Task: estimate the HSE06 result for RbTe (Pbam).
Answer: calculated energy band gap 1.61 eV

Experimentally, Tl2Te3 (C2/c) has a band gap of 0.7 eV (single crystal, conductivity and Hall effect).
Q: What does r2SCAN+rVV10 give for Tl2Te3 (Cc)?
A: The calculated energy band gap is 0.51 eV.

Q: What does r2SCAN+rVV10 give for VOBr (P4/mmm)?
A: The calculated energy band gap is 0.00 eV.

Task: estimate the r2SCAN result for ZnCuLuSe3 (Cmc2_1).
Answer: calculated energy band gap 1.39 eV

In the lab, RbCl (rocksalt, Fm-3m) shows a band gap of 8.2 eV (80 K, direct, Γ15(3/2)-Γ1 interband threshold, optical absorption).
Q: What does r2SCAN give for RbCl (Pm-3m)?
A: The calculated energy band gap is 5.77 eV.

As measured, AgSbS2 (miargyrite, monoclinic, Cc) has a band gap of 1.72 eV (powder, diffuse reflectance spectroscopy).
Q: What does r2SCAN+rVV10 give for AgSbS2 (Fd-3m)?
A: The calculated energy band gap is 0.54 eV.

Measurements on Ta2O5 (phase not stated) find a band gap of 4.2 eV (300 K).
Q: What does r2SCAN give for B-Ta2O5?
A: The calculated energy band gap is 3.67 eV.

Task: estimate the DD-r2SCANH with spin-orbit coupling result for Sb2(AsO4)(PO4) (P21/m).
Answer: calculated energy band gap 6.12 eV

When NdVO4 (P21/c) is measured, the band gap is 3.26 eV (monazite, single crystal, 298 K, metastable, recovered after decompression, optical absorption).
Q: What does r2SCAN give for NdVO4 (P21/c) (remark: 4f levels left out)?
A: The calculated energy band gap is 3.86 eV.

Task: estimate the r2SCAN result for SrCu2S2 (I4/mmm).
Answer: calculated energy band gap 1.36 eV

Task: estimate the r2SCAN result for ZnSrNF (R-3m).
Answer: calculated energy band gap 1.50 eV

In the lab, Mo3InTe3 (P63/m) shows a band gap of 0 eV (a metal, no gap).
Q: What does r2SCAN+rVV10 give for Mo3InTe3 (P6_3/m)?
A: The calculated energy band gap is 0.00 eV.

Q: What does r2SCAN give for PdLi2P (F-43m)?
A: The calculated energy band gap is 0.00 eV.

Task: estimate the PBEsol result for BaMg2Se3 (Cc).
Answer: calculated energy band gap 2.06 eV

Experimentally, SbF3 (Ama2) has an optical gap of 4.3 eV (UV-vis-NIR absorption edge).
Q: What does r2SCAN+rVV10 give for SbF3 (C2/c)?
A: The calculated energy band gap is 4.51 eV.

Q: What does PBEsol give for CeRh6Si4 (P-6m2)?
A: The calculated energy band gap is 0.00 eV.